Calculated properties

| compound | space group | system | observed | functional | remark | calculated energy gap [eV] |
|---|---|---|---|---|---|---|
| RbCaF3 | P4/mbm | (101) surface, 14.5 Å film | bulk RbCaF3 (perovskite, Pm-3m): band gap 10.8 eV (impurity luminescence excitation spectrum) | HSE06 hybrid DFT | - | 7.38 |
| Sc$_{2}$Ni$_{2}$Si | C2/c, no. 15 | (010) surface, 5.0 Å film | - | r2SCAN meta-GGA | - | 0.00 |
| Ti$_{6}$VRh$_{5}$ | Cmmm, no. 65 | (010) surface, 12.9 Å film | - | r2SCAN meta-GGA | - | 0.00 |
| Sc$_{4}$CS$_{3}$ | I4/mmm, no. 139 | (100) surface, 12.6 Å film | - | DFT (PBEsol) | - | 0.00 |
| SrPb$_{2}$O$_{2}$Cl$_{2}$ | C2/m, no. 12 | freestanding sheet, 1 layer | - | HSE06 hybrid DFT | - | 4.10 |
| Zr$_{4}$C$_{2}$TeSe | P$\bar{6}$m2, no. 187 | (11$\bar{2}$0) surface, 5.2 Å film | - | DFT (PBEsol) | - | 0.00 |
| PtS2 | R-3m | sheet, 2 layers | PtS2 (1T layered, P-3m1): band gap 1.03 eV (few layers, film, 3.8 nm, 77 K, STS) | GW (G0W0@r2SCAN) | - | 2.43 |
| Nowotny–Juza LiZnAs | - | (110) surface, 16.6 Å film | bulk LiZnAs (F-43m): band gap 1.51 eV | HISS+SOC | - | 1.82 |
| ZrTa$_{4}$C$_{5}$ | I4/mmm, no. 139 | (001) surface, 11.2 Å film | - | r2SCAN+SOC | - | 0.00 |
| CsUAgSe$_{3}$ | Cmcm, no. 63 | (110) surface, 8.1 Å film | - | r2SCAN meta-GGA | - | 0.71 |
| Ir3Rh | I4/mmm | (100) surface, 3.8 Å film | - | BLYP | - | 0.00 |
| HfVS$_{2}$Te$_{2}$ | - | freestanding sheet | - | HSE03 | - | 0.00 |
| HfS2Se2Ta | P2/m | two-dimensional crystal, 1 layer | - | DFT-LDA | - | 0.00 |
| V6Mo | R-3 | - | - | vdW-DF-cx | - | 0.00 |
| Cd$_{2}$SeS | P3m1, no. 156 | - | - | DFT (PBEsol) | - | 0.66 |
| NaO$_{2}$Cl | C2/c, no. 15 | (110) surface, 12.9 Å film | - | HISS | - | 5.32 |
| TiTa$_{2}$C$_{2}$ | C2/c, no. 15 | (110) surface, 4.4 Å film | - | HSE06 hybrid DFT | - | 0.00 |
| Hf$_{2}$Au$_{8}$Zn | Immm, no. 71 | (010) surface, 9.8 Å film | - | HSE06 hybrid DFT | - | 0.00 |
| LuScH2O2Se2 | Pm | - | - | HSE06 hybrid DFT | - | 2.63 |
| CdSbTe$_{2}$Cl | C2/m, no. 12 | - | - | HSE06 hybrid DFT | - | 1.41 |
| SeO3 | R-3c | - | - | HSE06 hybrid DFT | - | 2.22 |
| Ag$_{2}$In$_{2}$Sn | P4/mbm, no. 127 | - | - | HSE06 hybrid DFT | - | 0.00 |
| Cd$_{2}$ZnSeTe$_{2}$ | Cm, no. 8 | (010) surface, 8.8 Å film | - | r2SCAN meta-GGA | - | 1.95 |
| Y$_{5}$TaNbO$_{12}$ | C2, no. 5 | - | - | r2SCAN meta-GGA | - | 0.00 |
| TiSnPtSe$_{6}$ | P312, no. 149 | freestanding sheet, 2 layers | - | HSE06 hybrid DFT | - | 1.08 |
| LaYInGa | F$\bar{4}$3m, no. 216 | (110) surface, 5.3 Å film | - | HSE06 hybrid DFT | - | 0.00 |
| Cd$_{2}$OTe | I$\bar{4}$2d, no. 122 | (110) surface, 4.1 Å film | - | r2SCAN+rVV10 | - | 2.23 |
| NbIr$_{3}$ | P6$_{3}$/mmc, no. 194 | (0001) surface, 8.9 Å film | - | HSEsol | - | 0.00 |
| Y$_{3}$Ni$_{2}$Zn | P4/mmm, no. 123 | (101) surface, 9.7 Å film | - | HSE06 hybrid DFT | - | 0.00 |
| CaNiIn$_{4}$ | Cmcm, no. 63 | - | - | HISS | - | 0.00 |
| Sn$_{2}$Ge$_{6}$Se$_{6}$TeS | Imm2, no. 44 | - | - | HSE06 hybrid DFT | - | 0.55 |
| KNaGe$_{2}$As$_{2}$ | - | slab model of the (11$\bar{2}$0) surface, about 8 Å thick, with Ag for the outermost Na | - | DFT (PBEsol) | doubtful: the cells may differ in a second way, such as a distortion that only some of them made, so their differences needn't come from the stated change | 0.53 |